Calculated properties

## ordered Mg0.5Hg0.25Zn0.25S (space group I-42m)
an independent-particle absorption spectrum (r2SCAN+rVV10, shifted to HSE06's gap) results
computed absorption onset relative to the band gap: 0.03 eV
589 nm birefringence: 0.059
refractive index at a wavelength of 589 nm: 2.36

## HgIn2S4 (space group Fd-3m)
r²SCAN results
mass density: 5.66 g/cc
E_compound − E_competing phases: -27 meV/atom
cohesive energy Ec: 3.08 eV atom⁻¹
measured: density = 5.815 g/cm³ (spinel, calculated from lattice parameter, X-ray density)

## ilmenite-type ZnTiO3 (space group R-3)
G0W0@r2SCAN results
p-type Fermi surface complexity factor Nv*K* from G0W0: 7.6
hole mass mh at the G_0W_0 level (min. over directions): 1.54 m_0
hole mass mh at the G_0W_0 level (max. over directions): 1.63 m_0
assured hole Fermi-surface complexity factor Nv*K* at the G₀W₀ level: 6.7
assured DOS mass md* for holes from G₀W₀: 5.13 m_0

## Hf1 S1 Se2 (space group P-1)
r2SCAN+rVV10 results
formation energy per atom: -1.27 eV atom⁻¹

## Ag3 Cl7 Pb2(111) (space group Cm)
r2SCAN+rVV10 results
surface energy per unit area: 0.42 J/m²

## Gd3 In1 O6 (space group Ia-3), gap: HSE06, wavelength: 589, thickness: 500
r2SCAN with independent particles and HSE06's gap results
spread of the absorption onset energy E_onset between polarisations: 0.00 eV
linear absorption coefficient at a wavelength of 589 nm: 0.00 per μm
photovoltaic efficiency limit for an absorber thickness of 500 nm: 0.3 %
ε∞ (IPA): 3.89
Vd: 34.0

## ilmenite NaSbO3 (space group R-3)
r2SCAN, for its lowest face results
γs: 0.35 J/m²
E_vac − E_VBM for this surface: 5.64 eV

## HgZnS2 (space group P-4m2)
r2SCAN+rVV10 results
compression modulus: 71 GPa

## N4 Sc2 Zr3 (space group C2/m)
r²SCAN results
mass density: 5.87 g/cc
E_compound − E_competing phases: 57 meV/atom
cohesive energy Ec: 6.75 eV atom⁻¹
density of states at the Fermi level: 0.37 per eV per atom

## Ag2 Ge1 S3 (space group Cc)
HSE06 results
computed energy band gap: 2.04 eV
measured: Ag2 Ge1 S3 (Cmc21): band gap = 1.98 eV (optical absorption edge)

## Gd2SiI2 (space group P-3m1), (0001) surface
r²SCAN results
ionization energy: 4.88 eV

## Ca2LaTaO6 (space group Pc)
r²SCAN results
mass density: 6.04 g/cc
E_compound − E_competing phases: -10 meV/atom
cohesive energy Ec: 6.74 eV atom⁻¹

## 3R-MoSe2
r2SCAN+rVV10 results
lattice thermal conductivity along the a axis at 300 K from the Boltzmann transport equation with r2SCAN: 49.62 W/m·K
lattice thermal cond. κ_latt ∥ b (T = 300 K, r2SCAN, Boltzmann eq.): 49.62 W/m·K
κL,c(300 K) from DFT (r2SCAN) + phonon BTE: 2.51 W/m·K
MFP below which phonons contribute 50% of κ_lat at 300 K (r²SCAN, BTE): 122.7 nm
isotopically pure average lattice thermal conductivity at 300 K (r2SCAN, BTE): 37.14 W/m·K
fractional four-phonon contribution to the inverse lifetime of heat-carrying phonons at 300 K from Boltzmann transport theory at the r2SCAN level: 2.1 %
measured: MoSe2 (P63/mmc): thermal conductivity = 35 W/(m K) (in the basal plane, 295 K, time-domain thermoreflectance), thermal conductivity = 2.5 W/(m K) (along c, 295 K, time-domain thermoreflectance)

## Zn2SnSiP4 (space group I-4)
HSE06 results
magnetic moment per atom: 0.00 μB/atom

## Ga1 Ni5 S1 (space group P4/mmm)
r²SCAN results
mass density: 8.28 g/cc
E_compound − E_competing phases: 19 meV/atom
cohesive energy Ec: 4.42 eV atom⁻¹
density of states at the Fermi level: 0.55 per eV per atom

## CuAu-ordered CuGaS2 (space group P-4m2)
r²SCAN results
lattice thermal conductivity along the a axis at 300 K from the Boltzmann transport equation with r2SCAN: 13.32 W/m·K
lattice thermal cond. κ_latt ∥ b (T = 300 K, r2SCAN, Boltzmann eq.): 13.32 W/m·K
κL,c(300 K) from DFT (r2SCAN) + phonon BTE: 10.78 W/m·K
MFP below which phonons contribute 50% of κ_lat at 300 K (r²SCAN, BTE): 175.2 nm
isotopically pure average lattice thermal conductivity at 300 K (r2SCAN, BTE): 12.62 W/m·K
fractional four-phonon contribution to the inverse lifetime of heat-carrying phonons at 300 K from Boltzmann transport theory at the r2SCAN level: 14.6 %
measured: CuGaS2 (I-42d): thermal conductivity = 9.3 W/(m K) (295 K)

## Ge3 Sc2 Y3 (space group P63/mcm)
r²SCAN results
shear modulus: 61 GPa
Young's modulus of elasticity: 146 GPa

## Ca1 O4 Sc2 (space group Cmcm)
Boltzmann equation in r2SCAN results
off-diagonal share of the lattice thermal conductivity at 300 K from r2SCAN Boltzmann transport: 5.19 %
κL,max/κL,min (r2SCAN, 300 K): 1.62
r2SCAN phonon thermal conductivity κph in the direction of poorest heat conduction at 300 K: 8.48 W/m·K
mean phonon Γ/ω (r2SCAN, 300 K): 1.6 %
directionally averaged lattice thermal conductivity κL at 300 K from the r2SCAN phonon BTE: 10.81 W/m·K

## ordered Mg0.5Cd0.5Te0.5Se0.5 (space group R3m)
r²SCAN results
formation energy per atom: -0.96 eV atom⁻¹

## Ni1 O9 Se3 Sr2 (space group P-1)
r2SCAN+U results
highest magnetic moment on any atom: 1.70 Bohr magnetons
magnetization: 0.00 T
energy by which FM order is favored over the best competing order: -1 meV per magnetic atom

## La1 Lu1 S3 (space group Pnma)
r²SCAN results
formation energy per atom: -2.44 eV atom⁻¹

## HoPdGa2 (space group Cmcm)
r²SCAN results
mass density: 9.43 g/cc
E_compound − E_competing phases: -31 meV/atom
density of states at the Fermi level: 0.37 per eV per atom

## KPd4F12 (space group R-3)
r²SCAN results
mass density: 4.65 g/cc
E_compound − E_competing phases: 45 meV/atom
cohesive energy Ec: 3.28 eV atom⁻¹

## I1 La1 Te1 (space group Pmmn)
r²SCAN results
formation energy per atom: -1.80 eV atom⁻¹

## Ba2RhAu (space group P63/mmc), start: r²SCAN
G0W0@r2SCAN results
G0W0 electron lifetime at 2 eV: 3.06 fs
inelastic mean free path (IMFP) of 2 eV electrons from G₀W₀: 0.9 nm
G0W0 hole lifetime at 2 eV: 2.4 fs
inelastic scattering length of holes at 2 eV in the G0W0 approximation: 0.3 nm
inelastic mean free path (IMFP) of 5 eV electrons from G₀W₀: 0.4 nm

## B4 In1 Li1 O10 Sr2 (space group P21/c)
r2SCANh results
magnetic moment per atom: 0.00 μB/atom

## Ag1 Cu2 S4 Ta1 (space group P-42m)
r2SCANh results
ε(0): 5.3

## C1 S1 Sc2 (space group P63/mmc)
r²SCAN results
compression modulus: 134 GPa

## S2 Te1 (space group R-3m)
r2SCAN+rVV10 results
magnetic moment per atom: 0.00 μB/atom

## Hf8 Mn1 Te6 (space group Pmmn)
r²SCAN results
computed energy band gap: 0.00 eV

## Mg1 N5 Zr4 (space group C2/m)
r2SCAN, for the best-conducting or the mean polarisation results
first plasmon energy Ep (best-conducting or mean polarisation): 2.57 eV

## Au1 Ca2 O6 Ta1 (space group P21/m)
G0W0 with the Bethe-Salpeter equation (from r2SCAN) results
remark: estimated for the indirect exciton, with the direct one at 2.20 eV
computed G0W0+BSE optical gap: 2.06 eV